HISS run on Fe2WCSn (P4/mmm), -1% equibiaxial strain in (001) finished: theoretical band-gap energy = 0.00 eV
hybrid DFT (HSE06) run on VTi2Si3C6 (P3m1), 8 GPa finished: electronic DOS in a window of about ±0.4 eV centered on the Fermi energy = 0.176 states/eV per atom
MACE-MPA-0 (machine-learned potential) run on Cs2NaCoC6N6 (Fm-3m), +1.2% biaxial strain in the (001) plane finished: volume per atom = 21.3 Å³ per atom
rev-vdW-DF2 run on AlSe2 (P-1) finished: Voigt–Reuss–Hill shear modulus = 12.43 GPa, VRH Young's modulus = 31.23 GPa, Poisson's ratio (Hill) = 0.256
DFT-PBEsol run on LaZrAgN (Cmcm) finished: formation energy from the elements = -1.03 eV atom⁻¹
AM05 run on Ru4RhNi (P3m1), 7.5 GPa finished: electronic DOS in a window of about ±0.2 eV centered on the Fermi energy = 1.004 states/eV per atom
r2SCAN+D3(BJ) run on C4H12F4O2Se2Sn2 (P-1), 0.5 GPa finished: volume per atom = 11.4 Å³ per atom
BEEF-vdW run on TaV2C2 (R-3m), +1.6% equibiaxial strain in (11-20) finished: electronic DOS in a window of about ±0.2 eV centered on the Fermi energy = 0.575 states/eV per atom
GFN1-xTB (tight binding) run on GeSn8C (R3m), 1 GPa finished: volume per atom = 27.6 Å³ per atom
HSE06+D3 run on krypton (P6_3/mmc), 1.5 GPa finished: cell parameter a = 3.838 Å, c lattice constant = 6.268 Å, density = 3.480 g/cc, mean nearest-neighbour (NN) spacing = 3.838 Å, minimum first-shell coordination distance d_min of Kr = 3.838 Å, longest center-to-vertex distance in the Kr coordination polyhedron = 3.838 Å; vs experiment: Kr (P63/mmc): a = 4 Å (film, 26 K); Kr (solid, Fm-3m) at ambient pressure: density 3.07 g/cm³ (solidified gas)
BEEF-vdW run on hexalithium uranate (R-3m), +3% strain along the [1-100] axis, no transverse cell relaxation finished: strain-induced change in total energy = 4.569 meV atom⁻¹, stress along the uniaxial loading direction (positive for tension) = 4.106 GPa
PET-OMat-S (machine-learned potential) run on Co2AgSn4 (R-3m) finished: volume per atom = 20.2 Å³ per atom
DFT (r2SCAN) run on CuGaClBr3 (P1) finished: Voigt–Reuss–Hill shear modulus = 6.82 GPa, VRH Young's modulus = 16.67 GPa, Poisson's ratio (Hill) = 0.222, longitudinal sound speed in the polycrystalline material = 2.202 km s⁻¹, isotropic aggregate V_S = 1.317 km s⁻¹
DFT (r2SCAN) run on layered lithium chromium oxide (R-3m), magnetic moments reversed on every other (10-11) plane finished: highest spin moment of any atom = 2.775 μB; vs experiment: LiCrO2 (R-3m): ordered moment 2.68 μB (for Cr, give or take 0.13)
DFT (r2SCAN) run on Pt7Pb (Fm-3m), using the Pt7Ge cell parameters finished: mean nearest-neighbour (NN) spacing = 2.786 Å, Pb-site bond length averaged over the 12 nearest neighbours = 2.786 Å
DFT (r2SCAN) run on WZ indium(III) phosphide, ε_biax = -2.4% in the (10-10) plane, all other strains zero finished: theoretical minimum vertical band gap = 1.365 eV; vs experiment: InP (P63mc): band gap 1.42 eV (nanostructure, 300 K, photoluminescence)
SevenNet-l3i5 (machine-learned potential) run on LaAlSe3 (Pm-3m) finished: longitudinal sound speed in the polycrystalline material = 4.784 km s⁻¹, isotropic aggregate V_S = 2.621 km s⁻¹, Debye characteristic temperature from elastic data = 301.7 K
SCAN run on TiAlO3 (Pnma) finished: highest spin moment of any atom = 0.942 μB
DFT (r2SCAN) run on Pd3CoPtNi7 (Pmm2) finished: total magnetic moment per atom = 0.74 μB/atom
DFT (r2SCAN) run on Ta5V4Co (P4/mmm), using the Ta5Mn4Co cell parameters finished: electronic DOS in a window of about ±0.2 eV centered on the Fermi energy = 1.137 states/eV per atom
PET-OMat-S (machine-learned potential) run on Zn4TeSSe2 (Cm) finished: volume per atom = 24.1 Å³ per atom
r2SCAN+D3(BJ) run on Lu2In2SeS5 (Cm) finished: electron effective mass = 0.22 m0
DFT-PBEsol run on TiMoCo6 (P-6m2), 16 GPa finished: electronic DOS in a window of about ±0.2 eV centered on the Fermi energy = 0.854 states/eV per atom
DFT-PBEsol run on Pt5AgSe (P4/mmm) finished: electronic DOS in a window of about ±0.2 eV centered on the Fermi energy = 0.573 states/eV per atom, Voigt–Reuss–Hill shear modulus = 52.00 GPa, VRH Young's modulus = 143.4 GPa, C11 = 259.8 GPa, C12 = 205.9 GPa, C13 = 161.6 GPa
DFT (r2SCAN) run on HfNiSi2 (Pmn2_1), using the NiPtSi2 cell parameters finished: theoretical band-gap energy = 0.00 eV
HSE06+D3 run on C9H6FNO3Se (P-1), using the C9H6FNO3S cell parameters (remark: doubtful: two programs disagree under rVV10) finished: theoretical minimum vertical band gap = 4.016 eV, directional harmonic mean hole mass ⟨1/m_h*⟩⁻¹ = 3.503 m0
DFT (r2SCAN) run on TaMoRuCo4Rh (Amm2) finished: volume per atom = 12.4 Å³ per atom
r2SCAN+SOC run on V3In (P4/mmm) finished: electronic DOS in a window of about ±0.2 eV centered on the Fermi energy = 0.655 states/eV per atom, mean carrier speed at the Fermi energy = 2.747 10⁵ m/s
HSEsol run on Ta2W3 (I4/mmm) finished: theoretical band-gap energy = 0.00 eV
DFT (r2SCAN) run on ThSi2-type yttrium disilicide, +3.6% equibiaxial strain in (001) finished: cell parameter a = 4.120 Å, c lattice constant = 13.66 Å, density = 4.155 g/cc, mean nearest-neighbour (NN) spacing = 2.564 Å, minimum first-shell coordination distance d_min of Si = 2.318 Å, longest center-to-vertex distance in the Si coordination polyhedron = 2.334 Å; vs experiment: unstrained YSi2 (alpha-ThSi2 type, I41/amd): a = 4.04, c = 13.42 Å; unstrained YSi2 (tetragonal, I41/amd): density 4.39 g/cm³ (theoretical density)
DFT (r2SCAN) run on In4Al3P6Sb (R3m), using the In4Ga3P6Sb cell parameters finished: mean nearest-neighbour (NN) spacing = 2.473 Å, Al-site bond length averaged over the 4 nearest neighbours = 2.495 Å
DFT (LDA) run on Y2Ni3 (Cmce), using the Sc2Ni3 cell parameters finished: electronic DOS in a window of about ±0.2 eV centered on the Fermi energy = 0.570 states/eV per atom